Calculated properties

Q: What does HSE06 hybrid DFT give for CrLaC2 (Amm2, orthorhombic)?
A: The calculated band gap is 0.00 eV.

Q: What does DFT-LDA give for tetragonal calcium titanate (+0.8% uniaxial deformation along [100]) (remark: doubtful)?
A: The electron band mass is 0.74 mₑ.

Task: estimate the DFT (PBEsol) result for MgGeAs2 (P-4m2).
Answer: cell volume per atom 24.6 A^3/atom

Task: estimate the r2SCAN meta-GGA result for Li2CdSiS2Se2 (Cc).
Answer: optical absorption threshold at 10 per micron 3.579 eV, R(589 nm) 17.18 %, refractive index at 589 nm 2.416, extinction coefficient k at 589 nm 0.000, refractive index at 193 nm 2.334 and extinction coefficient k at 193 nm 1.216

Q: What does rigid-ion Morse (force field) give for Sn2Al2BaO8 (P-3, trigonal)?
A: The stiffness matrix element C44 is 21.19 GPa, the isotropic Poisson ratio (VRH) is 0.329, the speed of sound (longitudinal, polycrystalline) is 4.790 km/s, the aggregate shear-wave velocity VS is 2.419 km/s and the Debye temperature (elastic) is 313.4 K.

Q: What does r2SCAN meta-GGA give for NiLiC2O6 (R-3, rhombohedral)?
A: The density of states within about 0.2 eV of the Fermi energy is 0.318 states/eV per atom and the spin polarization near the Fermi level is 100 %.

Q: What does HSE06 hybrid DFT give for ordered Al0.25In0.75N (Amm2, orthorhombic)?
A: The electron band mass is 0.15 mₑ.

Task: estimate the r2SCAN+D4 result for Ga6P3AsSb2 (P3m1, trigonal).
Answer: cell volume per atom 23.1 A^3/atom

Q: What does DFT-LDA give for ordered Mg0.5Cd0.5Te (P-4m2, tetragonal)?
A: The stiffness matrix element C13 is 36.59 GPa, the stiffness matrix element C33 is 52.43 GPa, the stiffness matrix element C44 is 18.29 GPa, the isotropic Poisson ratio (VRH) is 0.357, the speed of sound (longitudinal, polycrystalline) is 3.503 km/s and the aggregate shear-wave velocity VS is 1.653 km/s.

Q: What does HSE06 hybrid DFT give for ZnAg4Sc5 (P4/mmm, tetragonal) (-1.5% uniaxial deformation along [110]) (remark: doubtful)?
A: The strain energy per atom is 1.005 meV per atom.

Q: What does r2SCAN meta-GGA give for Nb12O29 (C2/m, monoclinic) (ε_biax = -1.6% in the (100) plane)?
A: The a is 20.95 Å, the unit-cell parameter b is 3.755 Å, the lattice parameter c is 15.51 Å, the mass per unit volume is 4.628 g/cm^3, the mean nearest-neighbor separation is 1.858 Å and the shortest O–X distance (X in the first shell) is 1.748 Å.
In the lab, Nb12O29 (C2/m) shows a = 20.717 Å (diffraction, on the paper's own axes).

Q: What does r2SCAN meta-GGA give for LaFe2Ge (P63/mmc) (remark: doubtful)?
A: The cell volume per atom is 19.7 A^3/atom.